Simulation summary

Q: What does DFT-PBE give for NiPdRh4S8 (F-43m) (at 3 GPa)?
A: The volume is 16.6 Å^3/atom.

Q: What does MACE-MPA-0 (machine-learned potential) give for orthorhombic Al₂O₃ (Pnnm) (at 8 GPa)?
A: The volume is 11.4 Å^3/atom.
In the lab, Al2O3 (R-3c) at ambient pressure shows a volume of 8.50 Å³/atom (diffraction).

Task: estimate the PBE+D3(BJ) result for rhombohedral MnBi₂Te₄ (R3̄m) (remark: not the ground state).
Answer: volume 30.5 Å^3/atom
In experiments on it, the volume is 31.69 Å³/atom (diffraction).

Task: estimate the optB86b-vdW result for Zn3PbSSe2Te (Pm).
Answer: volume 26.7 Å^3/atom

Task: estimate the DFT-r2SCAN result for Ti3Ag (Pm-3m).
Answer: volume 17.0 Å^3/atom
As measured, Ti3Ag (P4/mmm) has a volume of 17.31 Å³/atom (diffraction).

Q: What does DFT-PBEsol give for GaAlAsSb (R3m)?
A: The volume is 25.9 Å^3/atom.

Q: What does DFT (LDA) give for tetragonal HgZrO₂Se (P4/mmm)?
A: The volume is 17.7 Å^3/atom.

Task: estimate the MACE-MPA-0+D3(BJ) (machine-learned potential) result for trigonal ordered Hf₀.₅Zr₀.₅S₂ (P3̄m1) (+0.8% biaxial strain in the (0001) plane).
Answer: volume 22.1 Å^3/atom

Q: What does MACE-MPA-0 (machine-learned potential) give for monoclinic TaTiO₄ (P2₁/c)?
A: The volume is 10.5 Å^3/atom.

Q: What does DFT-PBE give for monoclinic ordered Sc₀.₆₂₅Al₀.₃₇₅N (Pm) (-2.4% biaxial strain in the (001) plane)?
A: The volume is 10.0 Å^3/atom.

Task: estimate the WC result for trigonal AuCoAs₂ (P3̄m1) (+3% biaxial strain in the (10-10) plane).
Answer: volume 16.8 Å^3/atom

Task: estimate the MACE-MPA-0 (machine-learned potential) result for hexagonal GaPb₃ (P6₃/mmc) (+2% biaxial strain in the (0001) plane).
Answer: volume 29.5 Å^3/atom

Task: estimate the DFT-r2SCAN result for orthorhombic Ta₂S₅ (Cmmm).
Answer: volume 24.6 Å^3/atom

Task: estimate the PET-OMat-S (machine-learned potential) result for monoclinic Na₆SnWO₈ (P2).
Answer: volume 12.8 Å^3/atom

Task: estimate the DFT-PBE result for monoclinic ordered Tl₂Ga₀.₅Al₀.₅Sb₃ (Pm).
Answer: volume 35.9 Å^3/atom

Task: estimate the DFT-PBEsol result for tetragonal CdZn₂P₂ (P4̄2m) (at 15 GPa).
Answer: volume 16.8 Å^3/atom

Q: What does DFT (LDA) give for orthorhombic ordered Ba₀.₅Sr₀.₅ZrO₃ (Amm2) (-1.5% biaxial strain in the (001) plane)?
A: The volume is 13.8 Å^3/atom.

Task: estimate the DFT-PBEsol result for rocksalt MgS.
Answer: volume 17.4 Å^3/atom
When it is measured, the volume is 17.61 Å³/atom (diffraction).

Q: What does DFT-PBEsol give for trigonal PbSi₅C₃Ge₃ (P3m1) (+2.25% uniaxial strain along [1-100])?
A: The volume is 17.0 Å^3/atom.

Task: estimate the DFT-PBEsol result for orthorhombic TaW₃Si₃Ge (Pmm2).
Answer: volume 15.0 Å^3/atom

Q: What does DFT-PBEsol give for rhombohedral PtAu₂CdZn₄ (R3̄m)?
A: The volume is 15.4 Å^3/atom.

Q: What does GFN1-xTB (tight binding) give for SnGe2 (P-6m2)?
A: The volume is 26.9 Å^3/atom.

Q: What does RPBE give for monoclinic InSc₂BN₄ (Cm) (+0.75% biaxial strain in the (010) plane) (remark: doubtful: this method may have relaxed the cell to another structure than the given one)?
A: The volume is 15.3 Å^3/atom.

Q: What does PET-OMAD-S (machine-learned potential) give for Ti₂InC MAX phase?
A: The volume is 14.7 Å^3/atom.